First-principles data

With PBEsol, we obtain for monoclinic NiAgIn2 [No. 11] a density of electronic states g(E) within roughly 0.2 eV on either side of the Fermi level of 0.457 states/eV per atom, an arithmetic mean of the Voigt and Reuss shear moduli of 20.30 GPa, a VRH Young's modulus of 56.69 GPa, a Poisson's ratio (Hill) of 0.396, an aggregate compressional wave velocity V_P of 3.583 km/s and an aggregate shear-wave velocity V_S of 1.485 km/s.

With PBEsol+U, we obtain for tetragonal La2Ir3PdSi4 [No. 115] a density of electronic states g(E) within roughly 0.2 eV on either side of the Fermi level of 0.610 states/eV per atom.

Calculations on B7P4Sb3 [R3m] with HSE06 yield a theoretical minimum vertical band gap of 1.777 eV.

Calculations on monoclinic C5H4Br2OS2 [No. 15] with HSE06+D3(BJ) yield a mean atomic volume of 14.8 Å³/atom. When it is measured, the volume is 15.00 Å³/atom (100 K, diffraction).

Calculations on monoclinic ordered Hf0.5Ti0.5S1.5Se0.5 [No. 8] with rev-vdW-DF2 yield a heat of formation of -1.49 eV/atom.

Calculations on hexagonal Ti12AlSi5C6 [No. 189] with PET-OMAD-S (machine-learned potential) yield an arithmetic mean of the Voigt and Reuss shear moduli of 115.7 GPa, a VRH Young's modulus of 278.8 GPa, a second-order elastic constant C11 of 286.2 GPa, a second-order elastic constant C12 of 83.87 GPa, a second-order elastic constant C13 of 93.77 GPa and a second-order elastic constant C33 of 304.5 GPa.

Calculations on Hf6GaAl [P-6m2] with v2-sregTM yield a density of electronic states g(E) within roughly 0.2 eV on either side of the Fermi level of 0.767 states/eV per atom.

With HSE06, we obtain for monoclinic Cd2HgSe2Te [No. 8] a theoretical minimum vertical band gap of 0.779 eV.

Calculations on monoclinic LaFeC2 [No. 9] (cell parameters taken from CeFeC2) with LDA yield a net spin moment of 0.00 μB/atom.

With r²SCAN+rVV10, we obtain for trigonal ZrV4Se10 [No. 164] a crystallographic density D_x of 5.631 g/cm³, a ⟨d_NN⟩ of 2.538 Å, a cell parameter a of 3.509 Å, a c lattice constant of 29.99 Å and a mean distance d_avg of the 6 nearest atoms from the V site of 2.513 Å.

Calculations on tetragonal ordered Mg0.25Hg0.5Zn0.25Te [No. 115] (+1% axial strain in the [001] direction) with r2SCAN yield a mean atomic volume of 33.3 Å³/atom.

Calculations on Sc4RhAu2Ga [R-3m] with MS2 yield a density of electronic states g(E) within roughly 0.2 eV on either side of the Fermi level of 0.604 states/eV per atom.

Calculations on trigonal ordered WSSe0.5Te0.5 [No. 156] with LDA yield a theoretical minimum vertical band gap of 1.283 eV.

With rev-vdW-DF2, we obtain for rhombohedral TaS2 [No. 166] a density of electronic states g(E) within roughly 0.2 eV on either side of the Fermi level of 0.504 states/eV per atom and a mean Fermi speed of 5.190 10⁵ m/s.

With rev-vdW-DF2, we obtain for triclinic Nb2O5 [No. 2] (at 12 GPa) a hole effective mass (harmonic mean over directions) of 1.036 m₀.

With HSE06, we obtain for rhombohedral Ti3Si4C7 [No. 160] an onset energy of strong light absorption (abs. coeff. 10/μm) of 2.003 eV, a R at 589 nm of 36.48 %, a 589 nm refractive index of 3.900, an extinction coefficient at 589 nm of 0.743, a 193 nm refractive index of 2.206 and an extinction coefficient at 193 nm of 1.556.